r2SCAN gives the Th4Ge3Sb (010) surface in Cmmm, orthorhombic a surface energy of 0.85 J/m2.
r2SCAN+U gives YCo8O4(PO4)3F4 in P1, triclinic an enthalpy of formation of -2.05 eV per atom.
r2SCAN predicts that the BiGa7Nb8O32 (101) surface in Cm, monoclinic has a surface energy of 0.80 J/m2.
r2SCAN gives the (110) surface of Ho2AlSi2 in Immm an E_vac − EF of 4.37 eV.
DD-r2SCANH with spin-orbit coupling gives MgZn2Te3 in Cc, monoclinic a smallest vertical gap relative to the band gap Eg, both from DD-r2SCANH of 0.00 eV.
r2SCAN+rVV10 predicts that NiAs-type vanadium phosphide (non-spin-polarized) has a shear modulus of 117 GPa and a Young's modulus (Y) of 289 GPa.
HSE06+D3 predicts that TaMo7F48 in Immm, orthorhombic has a mean atomic volume of 18.3 A^3/atom.
r2SCAN+U predicts that La2Ni2O5 in C2/c, monoclinic has a shear modulus of 41 GPa and a Young's modulus (Y) of 111 GPa.
rev-vdW-DF2 predicts that telluronevskite (Bi3TeSe2) in P-3m1, trigonal has an enthalpy of formation of -0.28 eV per atom.
In experiments on Mo2C (Pbcn), the shear modulus is 139 GPa (ultrasonic pulse-echo). In experiments on Mo2C (phase not stated), the Young's modulus is 533 GPa (ceramic, 298 K). r2SCAN gives Mo2C in P-31m a shear modulus of 154 GPa and a Young's modulus (Y) of 396 GPa.
a search for hops corrected in HSE06 (with a learned potential, which alone relaxed some or all structures) predicts that BaMg2V2O8 in I41/acd has a HSE06 migration barrier of interstitial Cu along the lowest-energy path of 0.911 eV.
r2SCAN predicts that the BiTa3Nb8O28F4 (021) surface in Cmmm, orthorhombic has a surface energy of 0.74 J/m2.
r2SCAN gives AgSbS in Pnma, orthorhombic a mean atomic volume of 27.1 A^3/atom.
r2SCAN gives CaLaFeSnO6 in Pc a percentage area of the main crystallographic form in the equilibrium habit of 25 %.
r2SCAN+rVV10 gives the Cu2ZnSiSe2S2 (-111) surface in P1, triclinic (remark: from the mean of two faces 0.7 eV apart; a learned potential puts a cut that couldn't be used 0.14 J/m² lower) a depth of the valence band maximum below the vacuum level in semilocal DFT of 5.97 eV and a depth of the conduction band minimum below the vacuum level in semilocal DFT of 4.40 eV.
r2SCAN predicts that the CsSbTeO6 (011) surface in Imma, orthorhombic has an ionisation energy of 4.14 eV.
HSE06 predicts that stannite-type CuZn2GaSe4 has an enthalpy of formation of -0.75 eV per atom.
r2SCAN gives LaO(O2) in Cmcm (remark: the magnetic order is undecided) a magnetic moment of 0.00 Bohr magnetons per atom.
r2SCAN predicts that the Ti3O (11-23) surface in P-31c, trigonal has a surface energy of 2.13 J/m2.
r2SCAN+rVV10 gives In2GaP3 in I-4m2, tetragonal a ρ of 4.60 g/cm^3, a formation energy with respect to competing phases of 25 meV atom⁻¹ and a cohesive energy per atom of 3.54 eV per atom.
r2SCAN gives the YPtSi (210) surface in Pnma, orthorhombic a surface energy of 1.49 J/m2.
r2SCAN+rVV10 predicts that Sc5Te6 in C2/m, monoclinic has a surface energy γ of the lowest-energy face in its most stable termination of 0.51 J/m2.
In the lab, ZnGeP2 (I-42d) shows an electronic permittivity of 10.07 (chalcopyrite). r2SCAN gives chalcopyrite ZnGeP2 in I-42d a r2SCAN-calculated ε_inf of 10.56.
r2SCAN gives the Mg2Si5N8 (101) surface in P21, monoclinic a surface energy of 1.98 J/m2.